Calculated properties

Mg2Zn2TeS3 in Cm; HSE; E_f: -1.12 eV per atom
Cd2Be3Te5 in I-4m2; revTPSS (remark: doubtful); electron band mass: 0.23 m₀
LuGaO3 in Imma; LDA; electron band mass: 0.39 m₀
Ca4HfZr3S12 in Pm; MACE-MPA-0 (machine-learned potential); GH: 25.05 GPa; aggregate Young's modulus Y (VRH): 64.71 GPa; ν (Hill average): 0.291; polycrystalline longitudinal elastic wave velocity vl: 4.760 km s⁻¹; transverse elastic wave velocity in the polycrystal: 2.583 km s⁻¹; Debye temperature (elastic): 306.0 K
VZnGa in P63/mmc; r²SCAN; density of states within about 0.2 eV of the Fermi energy: 0.564 states/eV per atom; degree of spin polarisation around EF: 6.05 %; maximum site-projected spin moment: 1.653 Bohr magnetons
dithallium sulfide (Tl2S) in P-3m1; r²SCAN; GH: 6.72 GPa; aggregate Young's modulus Y (VRH): 17.43 GPa; stiffness matrix element C11: 33.76 GPa; stiffness matrix element C12: 12.06 GPa; stiffness matrix element C13: 12.19 GPa; stiffness matrix element C33: 11.71 GPa
MgPd2Ag in Fm-3m; AM05; density of states within about 0.2 eV of the Fermi energy: 0.196 states/eV per atom; mean Fermi velocity ⟨vF⟩: 9.573 10⁵ m/s
CsTaBr3 in P63/mmc; mBEEF (remark: doubtful: it includes the strain energy of another functional's geometry); E_f: -1.07 eV per atom
Mg2Au3Ag4 in C2/m; EAM (force field); GH: 23.25 GPa; aggregate Young's modulus Y (VRH): 64.61 GPa; ν (Hill average): 0.390; polycrystalline longitudinal elastic wave velocity vl: 3.397 km s⁻¹; transverse elastic wave velocity in the polycrystal: 1.445 km s⁻¹; Debye temperature (elastic): 186.5 K
Cs4CdAs2 in R-3m; LAK; electron band mass: 0.28 m₀
LaTiNi2Ge2 in P-3m1, under biaxial strain of +2% in the (0001) plane; AM05; density of states within about 0.2 eV of the Fermi energy: 0.698 states/eV per atom
LaAlSe2 in Cm, P = 1.5 GPa; GGA-PBEsol; strong optical absorption onset E_onset at 10 μm⁻¹: 1.112 eV; optical reflectivity at a wavelength of 589 nm: 46.98 %; real refractive index (589 nm): 3.260; k (589 nm): 2.539; real refractive index (193 nm): 1.659; k (193 nm): 2.390
CaGdIrPt in Amm2; MACE-MPA-0 (machine-learned potential); compression modulus: 81 GPa
Cs3SF in Pm-3m; DSH; k (589 nm): 0.000
sulfur(IV) oxide (SO2) in Aea2, P = 1 GPa; HSE06+D3; theoretical bandgap energy: 4.28 eV
Sc3SnN2 in P63/mmc; SevenNet-l3i5 (machine-learned potential); stiffness matrix element C44: 50.75 GPa; ν (Hill average): 0.308; polycrystalline longitudinal elastic wave velocity vl: 6.441 km s⁻¹; transverse elastic wave velocity in the polycrystal: 3.390 km s⁻¹; Debye temperature (elastic): 451.7 K
MnRuGe in P63/mmc, in the MnCoGe lattice; GGA-PBEsol; average distance from each atom to its closest neighbor: 2.385 Å; avg. NN distance at the Ru site (11 neighbors): 2.530 Å
Hg2PoTe in P4/mmm, +3% uniaxial strain along [110]; HSE12; theoretical bandgap energy: 0.00 eV
FeRh2S4 in P-1, -1% strain applied along the [001] axis; r²SCAN; density of states within about 0.4 eV of the Fermi energy: 0.262 states/eV per atom; maximum site-projected spin moment: 3.293 Bohr magnetons; strain energy per atom: 0.739 meV/atom; uniaxial stress (tension positive): -1.376 GPa
CaSn2S3 in I4/mmm; HSE; theoretical bandgap energy: 0.58 eV
ZrTa2VS8 in P2/m; vdW-DF2; density of states within about 0.4 eV of the Fermi energy: 0.463 states/eV per atom; degree of spin polarisation around EF: 33.04 %; maximum site-projected spin moment: 1.504 Bohr magnetons
Y3SbO6 in R-3; HSE; theoretical bandgap energy: 3.12 eV
UNi2P2O10 in P-1; GGA-PBEsol; Debye temperature (elastic): 404.5 K
B19 VPt in Pmma, +2.4% strain applied along the [100] axis; MACE-MPA-0 (machine-learned potential); atomic volume: 14.5 Å³/atom [lab value: unstrained VPt (P4/mmm): volume 14.08 Å³/atom (diffraction)]